First-principles data

Ti5Si3 [P63/mcm]; MS2; formation enthalpy -0.74 eV/atom; vs experimental value: formation enthalpy -592 kJ/mol, or -0.767 eV/atom (high-temperature direct synthesis calorimetry)
Sn2Ta2O7 [Fd-3m]; hybrid DFT (HSE06); formation enthalpy -2.21 eV/atom
cubic La2O3 [Ia-3]; r2SCAN+rVV10; formation enthalpy -3.72 eV/atom; vs experimental value: La2O3 (P-3m1): formation enthalpy -1792 kJ/mol (powder, 298.15 K, assessed combustion and solution calorimetry)
monoclinic LaPO4; BLYP; formation enthalpy -3.07 eV/atom; vs experimental value: formation enthalpy -1994 kJ/mol (powder, 298 K, oxide melt solution calorimetry)
L21 Pd2ZrIn; r2SCAN+rVV10; formation enthalpy -0.76 eV/atom
FeB-type ThSi; r2SCAN0; formation enthalpy -0.85 eV/atom; vs experimental value: formation enthalpy -126 kJ/mol (298 K)
LaVI5O16 [P21/c]; r2SCAN+D3; formation enthalpy -1.06 eV/atom
hexagonal Mn5Si3 [P63/mcm]; DFT (r2SCAN); formation enthalpy -0.37 eV/atom; vs experimental value: formation enthalpy -200.9 kJ/mol (298 K)
C1b MnNiSb; optB88-vdW; formation enthalpy -0.17 eV/atom
MgBr2 [P-3m1]; vdW-DF-cx; formation enthalpy -1.54 eV/atom; vs experimental value: formation enthalpy -524.26 kJ/mol (hexagonal, 298.15 K)
BiSeI [Pnma]; PBE+D3; formation enthalpy -0.43 eV/atom; vs experimental value: formation enthalpy -102.7 kJ/mol, or -0.3548 eV/atom (powder, 298 K, EMF of concentration cells)
Sc5Ga3 [P63/mcm]; DFT-PBEsol; formation enthalpy -0.55 eV/atom; vs experimental value: formation enthalpy -475.2 kJ/mol (powder, 298 K, direct synthesis calorimetry)
Ti2AlN [P63/mmc]; PBE+D3; formation enthalpy -1.23 eV/atom
chalcostibite CuSbS2; r2SCAN+rVV10; formation enthalpy -0.33 eV/atom; vs experimental value: formation enthalpy -0.3288 eV/atom (powder, 298 K, EMF with a Cu+ solid electrolyte)
ThOTe [P4/nmm]; rVV10; formation enthalpy -2.72 eV/atom
ICl [P21/c]; PET-OMat (a learned potential that was trained on PBE), at its own relaxed structure and not DFT's; formation enthalpy -0.16 eV/atom; vs experimental value: formation enthalpy -8 kcal/mol (298 K)